Calculated properties

DFT-r2SCAN predicts that the (110) fcc Li surface (slab thickness = 9.2 Å) has a density of states N(E) averaged over approximately EF ± 0.2 eV of 0.528 states/eV per atom.
DFT-PBEsol gives the (100) CCl₂N₂Sr₂ surface (C2/m) (slab thickness = 4.8 Å) a specific surface energy of 0.62 J/m².
DFT (LDA) gives the (100) γ′-AlCu₃ surface (slab thickness = 8.3 Å) a work function φ of 5.08 eV.
DFT-PBE gives the (100) surface of LaRu2P2 (I4/mmm) (8.1 Å film) a density of states N(E) averaged over approximately EF ± 0.2 eV of 0.683 states/eV per atom.
DFT-PBEsol gives the (001) surface of Ta3Ge4Si2 (C222) (20.0 Å film) an average nearest-neighbor distance of 2.611 Å, a slab thickness between the outermost nuclei of 18.16 Å and a min. internuclear distance of 2.516 Å.
PBE+D4 predicts that Bi₂SeTe₂ (R3̄m) has a cell volume per atom of 31.9 Å^3/atom.
DFT-PBE predicts that the (100) surface of TiVO4 (I-4m2) (3.8 Å film) has a total magnetic moment per atom of 0.15 μ_B/atom.
DFT-PBE predicts that a Ni atom occupying a Cr lattice site (NiCr) in AlCr₄CuS₈ (I4̄m2) (1 in every 8 substituted) (remark: doubtful) has a net magnetic moment of the simulation cell (spin only) of 20 μB.
DFT-PBE predicts that Sn substituting for In in Sc2InN3 (P-3m1) (1 in 6) has a substitutional energy of 0.30 eV.
PET-OMAD-S (machine-learned potential) gives Sn4GeC3 (P-43m) a bulk modulus K of 99 GPa.
When bulk GaLiSe2 (Pna21) is measured, the band gap is 3.13 eV (295 K, optical transmittance). optB88-vdW gives the (112̄0) GaLiSe₂ surface (R3m) (slab thickness = 10.1 Å) a calculated band gap of 1.00 eV.
DFT-PBE predicts that a neutral Nb interstitial in Ba3Sr2Ta2Nb2O15 (P3m1) (24-atom cell) (remark: doubtful) has a net magnetic moment of the simulation cell (spin only) of 1.085 μB and a highest spin magnetic moment among all atomic sites of 0.291 μB.